DFT results

[DFT (r2SCAN)] Cd6ZnSe7 [R3m, rhombohedral]: density = 5.486 g/cc, mean nearest-neighbour distance = 2.610 Å, lattice parameter a = 4.285 Å, c-axis lattice parameter = 73.84 Å, mean Se-site bond distance (CN = 4) = 2.629 Å
[DFT (r2SCAN)] GaPS3Se [P1, triclinic]: mean electronic dielectric constant ε_∞ = 5.465, zero-frequency electronic refractive index (directional average) = 2.338
[SOGGA11] MgBeGe2As4 [I-4]: lowest zone-center optical phonon frequency (negative if imaginary) = 49.87 cm⁻¹
[DFT (r2SCAN)] Ga3AlPAs3 [R3m, rhombohedral], external pressure of 2 GPa: atomic volume = 21.6 Å3/atom
[MACE-MPA-0 (machine-learned potential)] InGaBP3 [P3m1, trigonal]: elastic modulus C44 = 32.39 GPa, Voigt-Reuss-Hill Poisson ratio ν_VRH = 0.312, estimated Vickers hardness (empirical correlation) = 4.983 GPa, v_L (polycrystal) = 5.426 km/s, isotropic aggregate V_S = 2.833 km/s, elastic Debye temperature θ_D = 351.2 K
[DFT (LDA)] Ag2CdSiS3Se [Cm, monoclinic]: direction-averaged hole mass m_h (harmonic mean) = 0.992 m_e
[r²SCAN+D3(BJ)] AuSbS2 [Pnma, orthorhombic]: computed minimum direct band gap = 0.950 eV
[PET-OMat-S (machine-learned potential)] YVO4 [P2/c, monoclinic]: atomic volume = 12.1 Å3/atom; vs experiment: YVO4 (I41/amd): volume 13.28 Å³/atom (diffraction)
[DFT (r2SCAN)] MgCuIn [F-43m]: density = 5.615 g/cc, mean nearest-neighbour distance = 2.690 Å, lattice parameter a = 6.212 Å, mean Cu-site bond distance (CN = 8) = 2.690 Å
[PET-OMAD-S (machine-learned potential)] ordered PdTe0.25Se1.75 [P3m1, trigonal]: G_VRH = 21.86 GPa, Young's modulus E in the Hill approximation = 59.49 GPa, frequency of the highest optical mode at Γ in the computed cell = 221.8 cm⁻¹, formation energy referenced to the P-3m1 phases of PdTe2 and PdSe2 = 2.437 meV atom⁻¹, Voigt-Reuss-Hill Poisson ratio ν_VRH = 0.361, v_L (polycrystal) = 3.593 km/s
[PET-OMat-S (machine-learned potential)] HgBeS2 [Cm]: atomic volume = 19.7 Å3/atom
[DD-r²SCANH] Ni4SnSiO8 [F-43m, cubic], external pressure of 2 GPa: net magnetization = 0.57 Bohr magnetons per atom
[DFT (r2SCAN)] GaAlNP [R3m, rhombohedral], +1% (0001) biaxial strain (remark: without LO-TO splitting): highest phonon wavenumber at q = 0 (without LO–TO splitting) = 683 cm⁻¹
[DD-RSH-CAM] ordered Ga0.625In0.375N [P3m1, trigonal]: computed band gap = 1.63 eV
[MACE-MPA-0 (machine-learned potential)] LaIn2Ge2 [P-3m1, trigonal]: B_0 = 55 GPa
[PET-OMAD-S (machine-learned potential)] HfPd2Cu [P4/mmm, tetragonal]: B_0 = 161 GPa
[DFT (r2SCAN)] CsO2Cl [Cmcm, orthorhombic] (remark: without LO-TO splitting): highest phonon wavenumber at q = 0 (without LO–TO splitting) = 831 cm⁻¹
[PET-OMAD-S (machine-learned potential)] Mg2Pd2Al [Immm, orthorhombic], under uniaxial strain of +1.5% in the [001] direction, other dimensions fixed (remark: without LO-TO splitting): highest phonon wavenumber at q = 0 (without LO–TO splitting) = 370 cm⁻¹
[DFT-PBEsol] CdZn2S3 [P3m1, trigonal]: direction-averaged hole mass m_h (harmonic mean) = 0.384 m_e
[Stillinger-Weber (force field)] Cd2ZnSeSTe [C2, monoclinic]: B_0 = 59 GPa
[DFT-PBEsol] rhombohedral BaTiO3 [R3m, rhombohedral], external pressure of 10 GPa (remark: doubtful: two programs disagree under PBEsol; without LO-TO splitting): highest phonon wavenumber at q = 0 (without LO–TO splitting) = 507 cm⁻¹; vs experiment: BaTiO3 (R3m) at ambient pressure: highest zone-centre phonon 522 cm⁻¹ (single crystal, Raman scattering)
[QSGW] SnPtS2Se2 [P3m1, trigonal]: computed band gap = 1.22 eV
[DFT-PBEsol] Ru2PtCuAl2 [C2, monoclinic]: B_0 = 219 GPa
[hybrid DFT (HSE06)] Cs2Cd2BrCl5 [Cm, monoclinic], lattice fixed to that of Cs2Pb2BrCl5: computed minimum direct band gap = 3.754 eV